Simulation summary

| Formula | Space group | System | Theory | Remark | Result | experiment |
|---|---|---|---|---|---|---|
| Ag3AuSc4 | P4/mmm, no. 123 | - | PET-OMat-S (machine-learned potential) | - | ΔE_f -0.42 eV atom⁻¹ | - |
| CsF6TlZr | P312, no. 149 | - | r2SCAN | without LO-TO splitting | top zone-centre optical mode 563 cm^-1 | - |
| Ba3Se5Ti | I4/mcm, no. 140 | in the unit cell of Ba3SiSe5 | LDA | - | calculated E_g 0.97 eV | - |
| AlCuLa | Imm2, no. 44 | - | optB88-vdW | doubtful: it includes the strain energy of another functional's geometry | ΔE_f -0.36 eV atom⁻¹ | - |
| K2Li2SeTe | P4mm | +2.4% uniaxial strain along [110], other dimensions held | LDA | - | static dielectric constant ε_0 8.7 | - |
| TiTaAu | P4/nmm | - | PBEsol+DMFT | - | largest paramagnetic-state d-shell local moment at long times 0.137 Bohr magnetons | - |
| RuV | Cmmm, no. 65 | - | PBEsol | - | calculated E_g 0.00 eV | RuV (CsCl type, Pm-3m): band gap 0 eV (a metal, no gap) |
| ordered Mg0.25Zn0.75O | R3m, no. 160 | - | mBJ | - | calculated E_g 2.88 eV | Mg0.25Zn0.75O (alloy, wurtzite, P63mc): band gap 3.8 eV (film, 300 K, optical absorption) |
| AsCl5Rb2 | I4mm, no. 107 | - | r2SCAN | without LO-TO splitting | top zone-centre optical mode 383 cm^-1 | - |
| C6NbTa2V3 | P-3m1, no. 164 | - | LDA | doubtful: it includes the strain energy of another functional's geometry | ΔE_f -0.55 eV atom⁻¹ | - |
| TiNb2C2 | Immm | - | r2SCAN | - | volumetric mass density 6.633 g/cm^3; average nearest-neighbor distance 2.158 Å; cell parameter a 3.140 Å; lattice parameter b 4.395 Å; c lattice constant 9.349 Å; mean distance between the titanium site and the 4 closest atoms 2.181 Å | - |
| BaIn2SnO6 | R3 | - | PBEsol | - | average volume per atom 14.0 A^3/atom | - |